DFT results

| Formula | Space group | experiment | Method | Remark | Result |
|---|---|---|---|---|---|
| Cu3 O5 W1 | #7 | - | r2SCAN+U | - | largest local moment 0.59 Bohr magnetons; saturation magnetic polarisation J_s 0.00 T; energy change from FM to the most stable non-FM ordering -45 meV per magnetic atom |
| Fe5 Si1 W1 | #38 | - | r2SCAN | - | largest local moment 2.69 Bohr magnetons; saturation magnetic polarisation J_s 1.49 T; absolute spin polarisation at the Fermi level 13 %; energy change from FM to the most stable non-FM ordering 60.7 meV per magnetic atom |
| antiperovskite Mn3CuN | Pm-3m | Mn3CuN (tetragonal, P4/mmm): ordered moment 2.85 μB (for Mn, Mn I and II sites, approximate) | r2SCAN | the magnetic order is undecided | largest local moment 3.18 Bohr magnetons; saturation magnetic polarisation J_s 2.04 T; absolute spin polarisation at the Fermi level 6 %; energy change from FM to the most stable non-FM ordering 2 meV per magnetic atom |
| As1 Co1 Rh1 | #62 | - | r2SCAN | - | largest local moment 1.63 Bohr magnetons; saturation magnetic polarisation J_s 0.00 T; absolute spin polarisation at the Fermi level 0.00 %; energy change from FM to the most stable non-FM ordering -10 meV per magnetic atom |
| Al1 Co4 Fe2 Si1 | #123 | Co2FeAl0.5Si0.5 (alloy, Heusler, Fm-3m): saturation moment per atom 1.38 μB (epitaxial film, SQUID magnetometry) | r2SCAN | - | largest local moment 3.03 Bohr magnetons; saturation magnetic polarisation J_s 1.44 T; absolute spin polarisation at the Fermi level 100 %; energy change from FM to the most stable non-FM ordering 311 meV per magnetic atom |
| Ba3La2Sb4 | P63/mcm | - | r2SCAN | the magnetic order is undecided | largest local moment 0.24 Bohr magnetons; saturation magnetic polarisation J_s 0.02 T; absolute spin polarisation at the Fermi level 8 %; energy change from FM to the most stable non-FM ordering 3 meV per magnetic atom |
| Ca1 Mn3 O4 | #18 | - | r2SCAN | - | largest local moment 4.11 Bohr magnetons; saturation magnetic polarisation J_s 0.00 T; energy change from FM to the most stable non-FM ordering -147.8 meV per magnetic atom |
| Co1 Mg1 Pd5 V1 | #123 | - | r2SCAN | the magnetic order is undecided | largest local moment 2.05 Bohr magnetons; saturation magnetic polarisation J_s 0.00 T; absolute spin polarisation at the Fermi level 0.00 % |
| Na2RuO4 | Fddd | - | r2SCAN | - | largest local moment 0.81 Bohr magnetons; saturation magnetic polarisation J_s 0.00 T; energy change from FM to the most stable non-FM ordering -7 meV per magnetic atom |
| Cu2 Fe1 Mg1 | #160 | - | r2SCAN | the magnetic order is undecided | largest local moment 2.78 Bohr magnetons; saturation magnetic polarisation J_s 0.00 T; absolute spin polarisation at the Fermi level 0.00 %; energy change from FM to the most stable non-FM ordering -1 meV per magnetic atom |
| CmB2 | #191 | - | r2SCAN | - | largest local moment 6.61 Bohr magnetons; saturation magnetic polarisation J_s 0.00 T; absolute spin polarisation at the Fermi level 0.00 %; energy change from FM to the most stable non-FM ordering -55.9 meV per magnetic atom |
| Fe2 O5 Zr1 | #15 | - | r2SCAN | - | largest local moment 3.71 Bohr magnetons; saturation magnetic polarisation J_s 0.00 T; energy change from FM to the most stable non-FM ordering -241 meV per magnetic atom |
| Ca3 Nb1 O5 | #12 | - | r2SCAN | - | largest local moment 0.39 Bohr magnetons; saturation magnetic polarisation J_s 0.00 T; energy change from FM to the most stable non-FM ordering -25 meV per magnetic atom |
| Cu1 S2 Ti1 | #6 | - | r2SCAN+rVV10 | - | largest local moment 0.78 Bohr magnetons; saturation magnetic polarisation J_s 0.18 T; absolute spin polarisation at the Fermi level 99 %; energy change from FM to the most stable non-FM ordering 8 meV per magnetic atom |
| Cu1 Ir1 O3 | #65 | - | r2SCAN | the magnetic order is undecided | largest local moment 0.29 Bohr magnetons; saturation magnetic polarisation J_s 0.07 T; absolute spin polarisation at the Fermi level 30 % |
| ZrV2S5 | P-1 | - | r2SCAN+rVV10 | the magnetic order is undecided | largest local moment 1.88 Bohr magnetons; saturation magnetic polarisation J_s 0.25 T; absolute spin polarisation at the Fermi level 100 %; energy change from FM to the most stable non-FM ordering 0.0 meV per magnetic atom |
| Mo3CoP4 | Pm | - | r2SCAN+rVV10 | - | largest local moment 1.18 Bohr magnetons; saturation magnetic polarisation J_s 0.00 T; absolute spin polarisation at the Fermi level 0.00 %; energy change from FM to the most stable non-FM ordering -37 meV per magnetic atom |
| Mn1 Pd2 Pt2 | #12 | - | r2SCAN | - | largest local moment 4.14 Bohr magnetons; saturation magnetic polarisation J_s 0.00 T; absolute spin polarisation at the Fermi level 0.00 %; energy change from FM to the most stable non-FM ordering -74 meV per magnetic atom |
| Y2Fe3Ir | R-3m | - | r2SCAN | - | largest local moment 2.82 Bohr magnetons; saturation magnetic polarisation J_s 0.76 T; absolute spin polarisation at the Fermi level 41 %; energy change from FM to the most stable non-FM ordering 129 meV per magnetic atom |
| Zn7Fe22O40 | Cm | - | r2SCAN+U | - | largest local moment 3.99 Bohr magnetons; saturation magnetic polarisation J_s 0.00 T; energy change from FM to the most stable non-FM ordering -81 meV per magnetic atom |
| ScTi4CoPd14 | P4/mmm | - | PBEsol | the magnetic order is undecided | largest local moment 1.26 Bohr magnetons; saturation magnetic polarisation J_s 0.04 T; absolute spin polarisation at the Fermi level 70 %; energy change from FM to the most stable non-FM ordering 0.0 meV per magnetic atom |
| Cu1 O1 | #131 | Cu1 O1 (monoclinic, C2/c): ordered moment 0.6 μB (for Cu) | r2SCAN | - | largest local moment 0.58 Bohr magnetons; saturation magnetic polarisation J_s 0.00 T; energy change from FM to the most stable non-FM ordering -39 meV per magnetic atom |
| Ga1 Mo1 N4 Zn2 | #31 | - | r2SCAN | - | largest local moment 0.45 Bohr magnetons; saturation magnetic polarisation J_s 0.00 T; energy change from FM to the most stable non-FM ordering -1 meV per magnetic atom |
| Co3 Ga3 Mn2 | #69 | - | r2SCAN | - | largest local moment 3.46 Bohr magnetons; saturation magnetic polarisation J_s 1.34 T; absolute spin polarisation at the Fermi level 13 %; energy change from FM to the most stable non-FM ordering 51.2 meV per magnetic atom |
| LiMnAs | P4/nmm | ordered moment 3.72 μB (for Mn, at 1.6 K, by neutron diffraction, on a powder) | r2SCAN | - | largest local moment 4.03 Bohr magnetons; saturation magnetic polarisation J_s 0.00 T; energy change from FM to the most stable non-FM ordering -421 meV per magnetic atom |
| C1 Mn4 N1 | #187 | - | r2SCAN | - | largest local moment 3.25 Bohr magnetons; saturation magnetic polarisation J_s 0.00 T; absolute spin polarisation at the Fermi level 0.00 % |
| BaSr7Ti4Tc4O24 | P4/mmm | - | r2SCAN | - | largest local moment 1.43 Bohr magnetons; saturation magnetic polarisation J_s 0.00 T; energy change from FM to the most stable non-FM ordering -405 meV per magnetic atom |
| Be2 Cu2 O5 | #29 | - | r2SCAN | - | largest local moment 0.47 Bohr magnetons; saturation magnetic polarisation J_s 0.03 T; absolute spin polarisation at the Fermi level 3 % |
| Ca3 Cu1 O6 Os1 | #167 | - | r2SCAN | - | largest local moment 1.26 Bohr magnetons; saturation magnetic polarisation J_s 0.00 T; energy change from FM to the most stable non-FM ordering -27 meV per magnetic atom |
| In1 Ni1 Pd6 | #225 | - | r2SCAN | - | largest local moment 1.24 Bohr magnetons; saturation magnetic polarisation J_s 0.00 T; absolute spin polarisation at the Fermi level 0.00 %; energy change from FM to the most stable non-FM ordering -20 meV per magnetic atom |
| Co1 Ga4 Ru3 | #123 | - | r2SCAN | - | largest local moment 0.89 Bohr magnetons; saturation magnetic polarisation J_s 0.00 T; absolute spin polarisation at the Fermi level 0.00 %; energy change from FM to the most stable non-FM ordering -14 meV per magnetic atom |
| Cr1 Ge2 Ti1 V1 Zr1 | #11 | - | r2SCAN | - | largest local moment 2.76 Bohr magnetons; saturation magnetic polarisation J_s 0.00 T; absolute spin polarisation at the Fermi level 0.00 %; energy change from FM to the most stable non-FM ordering -150 meV per magnetic atom |